Formula, Space group, System, observed, Theory, Remark, Result
CaMg2Bi2, P-3m1, -, "hole mass = 0.46 m_e (single crystal, density-of-states mass from room-temperature Seebeck and Hall data)", DFT-PBEsol, -, harmonic average of the effective mass of holes over crystal directions 0.093 m_e
Li2CrO4, Cmcm, -, -, DFT-PBEsol, -, "harmonic average of the effective mass of holes over crystal directions 1.926 m_e; modulus of rigidity (Hill average) 26.76 GPa; E_Hill 69.06 GPa; isotropic Poisson ratio (VRH) 0.290; speed of sound (longitudinal, polycrystalline) 5.593 km s⁻¹"
Li2CuW2O8, P-1, -, -, revPBE, doubtful, harmonic average of the effective mass of holes over crystal directions 1.532 m_e
B2NP, R3m, -, -, rSCAN, -, harmonic average of the effective mass of holes over crystal directions 0.283 m_e
GaS, R3m, uniaxial [0001] strain of +2.4%, -, DFT-PBE, -, harmonic average of the effective mass of holes over crystal directions 0.459 m_e
Cu2InAlO4, P-3m1, +0.8% equibiaxial strain in (0001), -, DFT-PBE, doubtful, harmonic average of the effective mass of holes over crystal directions 3.148 m_e
Hf2ZrTiS8, -, two-dimensional crystal, -, DFT-PBEsol, -, harmonic average of the effective mass of holes over crystal directions 0.211 m_e
Sn4GeSiO8, P3m1, -, -, mBJ, doubtful, harmonic average of the effective mass of holes over crystal directions 1.060 m_e
Sc2BiO4Br, P4/mmm, -, -, rev-vdW-DF2, -, harmonic average of the effective mass of holes over crystal directions 1.286 m_e
WMo3Te8, Imm2, "+2% biaxial strain parallel to (010), zero out-of-plane strain", -, DFT-PBE, -, harmonic average of the effective mass of holes over crystal directions 1.262 m_e
2H-WSe2, -, -1% equibiaxial strain in (0001), "WSe2 (1H monolayer, P63/mmc): hole mass = 0.4 m_e (monolayer, doped, scanning SET compressibility)", GFN1-xTB (tight binding), -, harmonic average of the effective mass of holes over crystal directions 0.845 m_e; energy relative to the unstrained structure 2.422 meV atom⁻¹; average of the two in-plane principal stresses (tension taken as positive) -2.109 GPa
ScGa3Al4N8, Cm, -, -, DFT-r2SCAN, doubtful, harmonic average of the effective mass of holes over crystal directions 1.424 m_e
ZnS, P3m1, -, "ZnS (phase not stated): hole mass = 0.58 m_e (300 K, zincblende and wurtzite not distinguished)", DFT-PBE, -, harmonic average of the effective mass of holes over crystal directions 0.382 m_e
La2ScAlO6, R-3, uniaxial [1-100] strain of -0.5%, -, DFT-PBEsol, -, harmonic average of the effective mass of holes over crystal directions 1.415 m_e; energy relative to the unstrained structure -1.175 meV atom⁻¹; uniaxial tensile stress (negative in compression) -0.061 GPa
Bi2BrICl4, -, "two-dimensional crystal, both in-plane lattice constants changed by +1%", -, DFT-PBE, -, harmonic average of the effective mass of holes over crystal directions 2.989 m_e
CdMg5Te6, C2, -1% uniaxial strain along [010], -, DFT (LDA), -, harmonic average of the effective mass of holes over crystal directions 0.416 m_e; energy relative to the unstrained structure 0.523 meV atom⁻¹; uniaxial tensile stress (negative in compression) -0.657 GPa
KH2PO3S, Cm, -, -, rSCAN, -, harmonic average of the effective mass of holes over crystal directions 6.848 m_e
CsCdBr3, P63/mmc, -, -, DFT-PBE, doubtful, harmonic average of the effective mass of holes over crystal directions 0.953 m_e
Li2La2Ti3O10, I4/mmm, +0.75% biaxial strain in the (110) plane, -, DFT-PBEsol, -, harmonic average of the effective mass of holes over crystal directions 1.506 m_e; energy relative to the unstrained structure 0.786 meV atom⁻¹; average of the two in-plane principal stresses (tension taken as positive) 1.795 GPa
HgSnS2, R3m, -, -, AM05, doubtful, harmonic average of the effective mass of holes over crystal directions 0.780 m_e
SrAl2TiO6, P4/mmm, on the lattice of SrAl2ZrO6, -, PBE+U, -, harmonic average of the effective mass of holes over crystal directions 0.690 m_e
GeBi4Te7, P-3m1, "+3.6% uniaxial strain along [11-20], other dimensions held", -, rev-vdW-DF2, -, harmonic average of the effective mass of holes over crystal directions 0.110 m_e; energy relative to the unstrained structure 8.942 meV atom⁻¹; uniaxial tensile stress (negative in compression) 2.359 GPa
Zr2TiGeO8, Cm, at 10 GPa, -, DFT-PBEsol, doubtful, harmonic average of the effective mass of holes over crystal directions 5.500 m_e
Sb2SeTe2, -, "two-dimensional crystal, both in-plane lattice constants changed by +2.4%", -, DFT (LDA), -, harmonic average of the effective mass of holes over crystal directions 0.514 m_e
CsCNS, Pnma, +1.2% shear strain between [010] and [001], -, PBEsol+D3(BJ), doubtful, harmonic average of the effective mass of holes over crystal directions 2.761 m_e
GaAlAs2, Cm, -1% equibiaxial strain in (001), -, DFT (LDA), -, harmonic average of the effective mass of holes over crystal directions 0.179 m_e
KLaTi2O6, Pmm2, +3.6% shear strain between [001] and [010], -, DFT-PBEsol, doubtful, harmonic average of the effective mass of holes over crystal directions 1.409 m_e
Zn2SSe, P3m1, -0.5% equibiaxial strain in (0001), -, DFT-PBE, -, harmonic average of the effective mass of holes over crystal directions 0.322 m_e; energy relative to the unstrained structure 0.440 meV atom⁻¹; average of the two in-plane principal stresses (tension taken as positive) -0.658 GPa
ScBN2, Pna2_1, -, -, DFT-PBE, -, harmonic average of the effective mass of holes over crystal directions 1.055 m_e
TiO2, P3_221, "+1.6% strain along [1-100], no Poisson relaxation", "unstrained TiO2 (anatase, I41/amd): hole mass = 0.8 m_e (298 K)", PBEsol+U, doubtful, harmonic average of the effective mass of holes over crystal directions 1.734 m_e
Sr2MgWO6, P4/mcc, -, -, DFT-PBE, doubtful, harmonic average of the effective mass of holes over crystal directions 1.698 m_e
GeSi5N8, I-4, +3% equibiaxial strain in (001), -, DFT-PBE, doubtful, harmonic average of the effective mass of holes over crystal directions 1.436 m_e; energy relative to the unstrained structure 19.28 meV atom⁻¹